Simulation summary

Q: What does MACE-MPA-0 (machine-learned potential) give for orthorhombic ScAgAl in #38?
A: The V/N is 19.3 Å³/atom.

Task: estimate the DFT-LDA result for monoclinic CdSiGeO5 in #15.
Answer: calculated E_gap 2.00 eV

Q: What does r²SCAN give for tetragonal BaAlAgGe2 in #119?
A: The ρ × λ parallel to the c axis is 37.79 10⁻¹⁶ Ω m².

Task: estimate the optB86b-vdW result for trigonal CdZn5S5Se in #156.
Answer: me* 0.15 m_0

Task: estimate the rVV10 result for cubic mercuric telluride in #216 (+2.4% (001) biaxial strain).
Answer: V/N 37.8 Å³/atom
Experiment gives unstrained HgTe (F-43m) a volume of 33.85 Å³/atom (diffraction).

Q: What does SCAN+rVV10 give for tetragonal BaMn2Sn2 in #139?
A: The average DOS within approximately ±0.2 eV of the Fermi level is 0.236 states/eV per atom and the maximum spin magnetic moment on a single atom is 4.074 μ_B.

Task: estimate the GGA-PBEsol result for orthorhombic ordered AlP0.25As0.75 in #25 (-1.5% [001] uniaxial strain).
Answer: calculated minimum direct energy gap 1.203 eV

Task: estimate the vdW-DF3-opt2 result for rocksalt indium monoselenide (+2.25% (001) biaxial strain) (remark: doubtful: the k-mesh, or the interpolation on it, may be too coarse; without LO-TO splitting).
Answer: highest-frequency Γ mode without LO–TO splitting 126 cm⁻¹
In experiments on unstrained InSe (gamma (layered), R3m), the highest zone-centre phonon is 227 cm⁻¹ (Raman).

Q: What does HSE give for BaZnOSe in P3m1 (on the lattice of BaZnOTe)?
A: The calculated E_gap is 2.48 eV.

Task: estimate the GGA-PBEsol result for Cs3NbSe3Te in R3m.
Answer: K0 13 GPa

Task: estimate the HSE result for monoclinic NbSi3C4 in #8.
Answer: V/N 11.2 Å³/atom

Q: What does PET-OMat-S (machine-learned potential) give for monoclinic Al2In2N2PAs in #8?
A: The V/N is 18.5 Å³/atom.

Task: estimate the GGA-PBEsol result for Al5P2As3 in I-4m2.
Answer: transverse sound velocity vt of the polycrystalline aggregate 3.618 km s⁻¹ and θD^el 428.6 K

Q: What does v2-sregTM give for AgZnNO4 in I-4?
A: The calculated minimum direct energy gap is 2.065 eV.

Task: estimate the GGA-PBEsol result for orthorhombic CdHg2Se2Te in #36.
Answer: GH 13.61 GPa, polycrystalline Young's modulus (Hill) 37.26 GPa, Poisson's ratio (Voigt–Reuss–Hill average) 0.369, polycrystalline longitudinal elastic wave velocity vl 3.004 km s⁻¹, transverse sound velocity vt of the polycrystalline aggregate 1.369 km s⁻¹ and θD^el 147.1 K

Task: estimate the r²SCAN result for In2Te in Cmcm.
Answer: V/N 30.7 Å³/atom